Simulation summary

PBEsol predicts that 2-MnP4 ((010)-plane biaxial strain: -1%) (remark: without LO-TO splitting) has a maximum zone-center phonon frequency (no LO-TO splitting) of 561 cm^-1.

HSE06 gives TaPtAl [F-43m] (-2.4% uniaxial strain along [110]) a computed minimum vertical band gap of 0.855 eV.

PET-OMAD-S (machine-learned potential) predicts that MoIr2Al [P4/mmm, No. 123] has a G_VRH of 153.1 GPa, an aggregate Young's modulus Y (VRH) of 386.1 GPa, a second-order elastic constant C11 of 507.2 GPa, a second-order elastic constant C12 of 119.4 GPa, a second-order elastic constant C13 of 197.9 GPa and a second-order elastic constant C33 of 380.7 GPa.

rev-vdW-DF2 gives AlAsSiS [P3m1, No. 156] a hole eff. mass (directional harmonic avg.) of 0.430 m0, a G_VRH of 20.29 GPa, an aggregate Young's modulus Y (VRH) of 50.60 GPa, a second-order elastic constant C11 of 121.5 GPa and a second-order elastic constant C12 of 27.41 GPa.

HSE06 gives CsPdBr3 [C2/m, No. 12] a computed bandgap energy of 2.70 eV.

PBEsol+DMFT gives WMoPt2 [Cmmm] a largest local d moment surviving at long times in the paramagnet of 0.138 Bohr magnetons, a max. d-shell μ_inst of 1.749 Bohr magnetons and a m*/m_band of 1.055.

HSE06 gives SrCu2Te2 [I4/mmm, No. 139] (uniaxial strain ε = -2.4% along [100]) a computed minimum vertical band gap of 0.994 eV, a strain energy Es of 4.049 meV atom⁻¹ and a uniaxial stress σ (positive in tension) of -2.210 GPa.

SCAN+rVV10 predicts that In3GaN4 [P-43m] has a computed bandgap energy of 0.23 eV.

rev-vdW-DF2 predicts that Ge2Bi2Te5 [R3m, No. 160] has an E_form of -0.17 eV/atom. Measurements on Ge2Bi2Te5 (P-3m1) find a formation enthalpy of -210 kJ/mol (powder, 298 K, EMF of concentration cells).

HSE06 predicts that MgY2Rh2 [Immm] (at 6 GPa) has a computed bandgap energy of 0.00 eV.

PET-OMat-S (machine-learned potential) gives Heusler MnCo2Si ((001)-plane biaxial strain: -1%) (remark: without LO-TO splitting) a maximum zone-center phonon frequency (no LO-TO splitting) of 309 cm^-1.

PBEsol predicts that HfZrCo4 [F-43m, No. 216] has an E_form of -0.38 eV/atom.

PET-OMAD-S+D3(BJ) (machine-learned potential) gives Cd5Se3Te2 [Imm2, No. 44] ((010)-plane biaxial strain: +0.8%) a strain energy Es of 0.795 meV atom⁻¹ and a mean in-plane normal stress in the tension-positive convention of 0.549 GPa.

HSE06 predicts that Ba2CuO3 [Immm, No. 71] (uniaxial strain ε = +1% along [001]) has a V/N of 17.0 A^3/atom.

MS-B86bl gives HfZrS2Se2 [C2/m, No. 12] (remark: doubtful: it includes the strain energy of another functional's geometry) an E_form of -1.42 eV/atom.

GW (G0W0 from r2SCAN) predicts that Zn2InGa3O8 [R-3m] has a computed minimum vertical band gap of 4.133 eV.

rSCAN gives Mg3Y3AgSi2 [P-62m, No. 189] (remark: doubtful: it includes the strain energy of another functional's geometry) an E_form of -0.62 eV/atom.

WC gives Na2AlGaS4 [I-42m, No. 121] an E_form of -1.08 eV/atom.

MACE-MPA-0 (machine-learned potential) predicts that Sr2AuAs [R-3m, No. 166] has a second-order elastic constant C44 of 17.68 GPa, a Voigt-Reuss-Hill Poisson ratio ν_VRH of 0.321, an isotropic aggregate VP of 2.917 km/s, an isotropic aggregate VS of 1.497 km/s and a Debye characteristic temperature from elastic data of 156.0 K.

PBEsol gives Ta3AsP2 [P-6m2, No. 187] a second-order elastic constant C33 of 423.8 GPa, a second-order elastic constant C44 of 208.1 GPa, an orientationally averaged unscreened plasma frequency of 2.051 eV, an unscreened plasma energy in the basal plane of 1.904 eV, a Drude ħω_p (c-axis component) of 2.317 eV and a direction-averaged ρλ of 53.09 10⁻¹⁶ Ω m².

PBEsol predicts that LaNiGa3 [I-4m2, No. 119] (remark: without LO-TO splitting) has a maximum zone-center phonon frequency (no LO-TO splitting) of 236 cm^-1.

r2SCAN predicts that HfO2 [Pca21, No. 29] (remark: without LO-TO splitting) has a maximum zone-center phonon frequency (no LO-TO splitting) of 752 cm^-1. When HfO2 (P21/c) is measured, the highest zone-centre phonon is 773 cm⁻¹ (Raman scattering).

PBEsol predicts that TiMoSiGe [Pmm2, No. 25] has a bulk resistivity at room temperature of 20.0 μΩ·cm.

PBEsol predicts that Ti2TaAl3 [P-3m1, No. 164] has a lowest optical-branch frequency at the BZ center (negative for an imaginary mode) of 109.9 cm^-1, a phonon-limited in-plane resistivity ρab at 300 K of 42.04 μΩ·cm, a phonon-limited resistivity along the c axis at 300 K of 32.78 μΩ·cm, a λ of 0.412 and an electron mean free path at 300 K of 4.204 nm.